Calculated properties

crystal; space group; case; theory; remark; B_0 [GPa]; lab value
Mn₃CoNi₂; Pmmm, No. 47; -; DFT (PBEsol); not the ground state; 234; -
PbMgC₂O₆; R3̄, No. 148; -; DFT (PBEsol); -; 88; -
Ga₂Al₂P₃Sb; C2, No. 5; -; PET-OMAD-S (machine-learned potential); -; 72; -
LaYAl₂; P4/mmm, No. 123; -; DFT (PBEsol); -; 61; -
FrPtCl₆; R3̄m, No. 166; -; DFT (PBEsol); -; 12; -
NaZn2AlS4; I-42m; -; HSE06 hybrid DFT; -; 61; -
MoP; P6₃/mmc, No. 194; -; PET-OMAD-S (machine-learned potential); -; 214; MoP (WC-type hexagonal, P-6m2): bulk modulus 213 GPa (powder, 300 K, high-pressure synchrotron XRD)
KNaZnS₂; C2/c, No. 15; -; HSE06 hybrid DFT; -; 29; -
CsRbTlInTe₂; Pm, No. 6; -; DFT (PBEsol); -; 14; -
SrLiSb; P6̄m2, No. 187; -; PET-OMat-S (machine-learned potential); -; 31; -
PdNi₅; Cmmm, No. 65; -; DFT (PBEsol); -; 222; -
HfFeIrAl; F-43m; -; HSE06 hybrid DFT; -; 215; -
MgHgZn₂S₄; R3m, No. 160; -; DFT (PBEsol); -; 66; -
CdZn₅S₄Te₂; P3m1, No. 156; -; DFT (PBEsol); -; 62; -
NiCu₂Sn₄; C2/m, No. 12; -; PET-OMat-S (machine-learned potential); -; 79; -
Al3Zn5P4; Cm; -; PET-MAD-S 1.6 (machine-learned potential); doubtful: it relaxed to a cell whose proportions differ from the given one's by over 8%; 71; -
Ca2PdSe; R-3m; -; DFT (PBEsol); -; 49; -
AgCuAl₂Te₄; I4̄2m, No. 121; -; GAM; -; 37; -
Lu₂Mn₃NiSi₄; C222, No. 21; -; r2SCAN meta-GGA; doubtful; 127; -
AlGa2PAs2; I-4m2; -; DFT-LDA; -; 79; -
Hg₅S₂Se₂Te; I4̄m2, No. 119; -; PET-OMat-S (machine-learned potential); -; 42; -
Ca2PdAu; Fm-3m; -; r2SCAN meta-GGA; -; 58; -
Zn₃In₂Se₆; R3, No. 146; -; DFT (PBEsol); -; 43; -
Be₂CdZn₃Se₆; P3m1, No. 156; -; PET-OMat-S (machine-learned potential); -; 58; -
WAlO₄; C2/m, No. 12; -; PET-OMAD-S (machine-learned potential); -; 245; -
SrMgLaIn; P4mm, No. 99; -; PET-MAD-S 1.6 (machine-learned potential); -; 32; -
TaSi₄C₅; P3m1, No. 156; -; PET-OMat-S (machine-learned potential); doubtful: the cell is unstable against strain in DFT; 201; -
AgCd2GaSe4; I-4; -; DFT (PBEsol); -; 56; -
Nb₃Sb; Pm3̄n, No. 223; at 2 GPa; r2SCAN meta-GGA; -; 190; -
Sc₂GaC; R3m, No. 160; -; PET-MAD-S 1.6 (machine-learned potential); -; 80; -
V₂AgGa; P4/mmm, No. 123; -; DFT (PBEsol); -; 168; -
Cu₆Ga₂N; Fm3̄m, No. 225; -; DFT (PBEsol); -; 144; -